Calculated properties

We ran SevenNet-0 (machine-learned potential) on AsGa₂In₂Sb₃ (space group No. 166) (remark: without LO-TO splitting) and found that its top zone-centre optical mode is 120 cm-1.
We ran PBEsol on Cs₂F₆Pb (space group No. 225) (fixed Cs₂SnF₆ cell) (remark: without LO-TO splitting) and found that its top zone-centre optical mode is 491 cm-1.
We ran PET-OMat-S (machine-learned potential) on Au₃NbS₂Se₂ (space group No. 35) (remark: without LO-TO splitting) and found that its top zone-centre optical mode is 364 cm-1.
When AsLa₄Se₇ (space group No. 115) is calculated with r2SCAN (remark: without LO-TO splitting), the top zone-centre optical mode is 179 cm-1.
When ordered MnS₀.₅Te₀.₅ (space group No. 26) is calculated with MACE-MPA-0 (machine-learned potential) (remark: without LO-TO splitting), the top zone-centre optical mode is 261 cm-1.
We ran EAM (force field) on Co₃CuMo₃ (space group No. 160) (remark: without LO-TO splitting) and found that its top zone-centre optical mode is 263 cm-1.
We ran r2SCAN on MgS (space group No. 156) (remark: without LO-TO splitting) and found that its top zone-centre optical mode is 429 cm-1. In experiments on MgS (Fm-3m), the highest zone-centre phonon is 240 cm⁻¹ (infrared spectroscopy).
When HfMgO₆Y₂ (space group No. 146) is calculated with SevenNet-l3i5 (machine-learned potential) (remark: without LO-TO splitting), the top zone-centre optical mode is 648 cm-1.